DFT results

Calculations on Sn₄C₃O (space group R3̄m) with DFT-r2SCAN yield a V/N of 14.1 Å³/atom.

With GFN1-xTB (tight binding), we obtain for AlGa4NP4 (space group P1) (-0.8% biaxial strain in the (001) plane) a V/N of 19.9 Å³/atom.

Calculations on Fe3Ni (space group Immm) with revTPSS yield a V/N of 11.2 Å³/atom.

Calculations on YCo (space group Cmcm) with DFT-r2SCAN yield a V/N of 20.1 Å³/atom.

With PET-OMat-S (machine-learned potential), we obtain for LaYAl2 (space group Amm2) a V/N of 26.7 Å³/atom.

Calculations on BaPdS₂ (space group Cmcm) (biaxial ε∥ = -1%, (001) plane) with DFT-PBEsol yield a V/N of 24.3 Å³/atom.

Calculations on YBO₃ (space group R3̄c) with DFT-r2SCAN yield a V/N of 11.9 Å³/atom. As measured, YBO3 (Cmcm) has a volume of 10.89 Å³/atom (diffraction).

With rev-vdW-DF2, we obtain for Mg₂Al₂Se₅ (space group P3̄m1) (external pressure of 3 GPa) a V/N of 22.0 Å³/atom.

With SCAN+rVV10, we obtain for β-O a V/N of 15.6 Å³/atom.

Calculations on Sc₄PSe₃ (space group I4/mmm) with SevenNet-0 (machine-learned potential) yield a V/N of 20.2 Å³/atom.

Calculations on MnCo5Sb (space group P4/mmm) with DFT (LDA) yield a V/N of 11.7 Å³/atom.

Calculations on Fe₆Co (space group R3̄m) (external pressure of 1.5 GPa) with MACE-MPA-0 (machine-learned potential) yield a V/N of 11.7 Å³/atom.

With MACE-MPA-0 (machine-learned potential), we obtain for Na₂Li₂HfS₂O₂ (space group C2/m) a V/N of 15.2 Å³/atom.

Calculations on B3 MgS with vdW-DF3-opt2 yield a V/N of 22.7 Å³/atom. As measured, MgS (Fm-3m) has a volume of 17.61 Å³/atom (diffraction).

Calculations on NbCo₄Ti₅ (space group P4/mmm) (external pressure of 9 GPa) with CHGNet 0.3.0 (machine-learned potential) yield a V/N of 13.3 Å³/atom.

Calculations on C₈H₈ClNO₆ (space group P1̄) (external pressure of 2 GPa) with PET-MAD-S 1.6+D3(BJ) (machine-learned potential) yield a V/N of 8.9 Å³/atom. In experiments on C8H8ClNO6 (P-1) at ambient pressure, the volume is 10.37 Å³/atom (223 K, diffraction).

With DFT-PBEsol, we obtain for Ca₃Ag₂Sn (space group P4/mmm) a V/N of 25.0 Å³/atom.

Calculations on MoSi₄C₅ (space group R3m) (biaxial ε∥ = +1%, (0001) plane) with DFT-PBEsol yield a V/N of 11.0 Å³/atom.

Calculations on Lu₄AsTe₃ (space group Cmmm) with DFT-PBEsol yield a V/N of 25.5 Å³/atom.

With PET-OMat-S+D3(BJ) (machine-learned potential), we obtain for Cs₂UO₂Cl₄ (space group C2/m) a V/N of 29.3 Å³/atom. Experiment gives Cs2UO2Cl4 (C2/m) a volume of 28.58 Å³/atom (100 K, diffraction).

With MACE-MPA-0 (machine-learned potential), we obtain for PuRh₂Si₂ (space group I4/mmm) (biaxial ε∥ = +1%, (100) plane) (remark: not the ground state) a V/N of 17.0 Å³/atom.

With DFT-r2SCAN, we obtain for Rh₃IrAl₄ (space group P4/mmm) (external pressure of 10 GPa) a V/N of 12.7 Å³/atom.

Calculations on CoAuPd₄Sn₆ (space group P3̄m1) with DFT-r2SCAN yield a V/N of 20.0 Å³/atom.

With r2SCAN+SOC, we obtain for LuIrAl (space group P6̄2m) (biaxial ε∥ = -3.6%, (0001) plane) a V/N of 17.9 Å³/atom.

With MS0, we obtain for CsNa₂AgO₂ (space group I4/mmm) a V/N of 19.2 Å³/atom.

With DFT-PBEsol, we obtain for VTaSiC₃ (space group P3m1) (ε_[11̄00] = +1%, uniaxial) a V/N of 11.9 Å³/atom.

With r2SCAN+D3(BJ)-ATM, we obtain for C₁₁H₇N (space group P2₁) (external pressure of 3 GPa) a V/N of 8.5 Å³/atom. Measurements on C11H7N (P21) at ambient pressure find a volume of 10.20 Å³/atom (100 K, diffraction).

With HSE06+D3, we obtain for C₈H₁₂S₄ (space group P1̄) (external pressure of 3 GPa) a V/N of 9.4 Å³/atom.

Calculations on Sn₄C₂TeSe (space group P6̄m2) (external pressure of 3 GPa) with DFT-PBEsol yield a V/N of 19.2 Å³/atom.

With DFT-r2SCAN, we obtain for Fr2NiH4 (space group I4/mmm) a V/N of 24.3 Å³/atom.

With PET-MAD-S 1.6 (machine-learned potential), we obtain for CdTiTeO₆ (space group P3̄1c) a V/N of 12.3 Å³/atom.

Calculations on MoFeIr₂ (space group P4/mmm) (ε_[001] = +1.2%, uniaxial) with MACE-MPA-0 (machine-learned potential) yield a V/N of 14.0 Å³/atom.